First-principles data

compound	space group	case	method	remark	V/N [Å³/atom]	experiment
Nb2CAs	Pmc2_1	4.5 GPa	GGA-PBEsol	-	15.1	-
NaBaCeSbO6	F-43m	-	GGA-PBEsol	-	14.8	-
ordered Mg0.25Zn0.75S	Pm	ordered Pm structure with 33% unlike-atom pairs	GGA-PBEsol	-	20.0	-
Zr2GeSiS2	P-4m2	-0.8% biaxial strain in the (001) plane	LAK	-	17.8	-
TaNbSe5	I4mm	-	GGA-PBEsol	-	38.9	-
Ti2TaHfSi4	Pmmm	-	PET-MAD-S 1.6 (machine-learned potential)	-	15.5	-
HfWN2	P-3m1	+1% (10-10) biaxial strain	SevenNet-l3i5 (machine-learned potential)	-	11.4	-
Hg3STe2	P3m1	uniaxial [0001] strain of +1.5%	DFT-LDA	-	30.7	-
LiLaZnAs2	Pmmm	5 GPa	SevenNet-0 (machine-learned potential)	doubtful: it relaxed to a cell whose proportions differ from the given one's by over 8%	19.5	-
4H-silicon carbide	-	+1.5% (0001) biaxial strain	PET-OMat-S (machine-learned potential)	-	10.8	unstrained SiC (R3m): volume 10.33 Å³/atom (diffraction)
Li2InN	Cmcm	-	PET-MAD-S 1.6 (machine-learned potential)	doubtful: it relaxed to a cell whose proportions differ from the given one's by over 8%	12.9	-
CeRhHg2In3	P-4m2	-	MACE-MPA-0 (machine-learned potential)	-	24.1	-